Simulation summary

crystal, space group, system, method, "calculated direct gap E_g,dir [eV]", measured
rhombohedral sodium bismuth sulfide, "R-3m, #166", at 4.5 gigapascals, MS2, 1.702, "NaBiS2 (alloy, Fm-3m): band gap 1.4 eV (nanostructure, optical absorption)"
alpha-quartz silicon dioxide, "P3₂21, #154", -, DFT-HSE06, 8.040, "SiO2 (P42/mnm): optical gap 8.75 eV (single crystal, 290 K, optical absorption threshold)"